Simulation summary

We ran r2SCAN meta-GGA on HgMg4Se2Te3 (R3m) and found that its hole effective mass mh* harmonically averaged over directions is 0.290 mₑ.
When CdSn3O4 (I4mm) (at 8 GPa) is calculated with HSE06+D3, the calculated Eg is 0.61 eV.
We ran DFT (PBEsol) on Ca3SiO (Pnma) (at 3 GPa) and found that its atomic volume is 19.5 A^3/atom. When Ca3SiO (Pnma) at ambient pressure is measured, the volume is 20.98 Å³/atom (diffraction).
When HgCl₂ (#62) (+3% isotropic strain within the (100) plane) is calculated with rev-vdW-DF2, the atomic volume is 28.7 A^3/atom. Measurements on unstrained HgCl2 (Pnma) find a volume of 27.37 Å³/atom (diffraction).
When Se (R-3) (at 1.5 GPa) is calculated with HSE06+D3, the calculated direct gap Eg,dir is 2.275 eV. When Se (P3221) at ambient pressure is measured, the smallest direct gap is 1.95 eV (at an unstated temperature).
When Bi₂S₃ (#56) is calculated with HLE16, the calculated Eg is 2.26 eV. Experiment gives Bi2S3 (Pnma) a band gap of 1.3 eV (direct).
We ran DD-RSH-CAM on C13H11Br2N2Sb (Cm) (at 2 GPa) and found that its calculated Eg is 3.98 eV.
When BeO (#136) (+2% isotropic strain within the (100) plane) is calculated with DFT (PBEsol), the atomic volume is 7.3 A^3/atom. As measured, unstrained BeO (P42/mnm) has a volume of 6.97 Å³/atom (diffraction).